| Formula | Space group | System | Functional | Average volume per atom [Å^3/atom] | experimental value |
|---|---|---|---|---|---|
| cuprite-type Ag2O | Pn-3m | - | DFT (PBE) | 18.8 | volume = 17.50 Å³/atom (diffraction) |
| B1 lead(II) telluride | - | -2% uniaxial strain along [001] | PET-OMAD-S (machine-learned potential) | 32.8 | unstrained PbTe (Fm-3m): volume = 33.61 Å³/atom (298 K, diffraction) |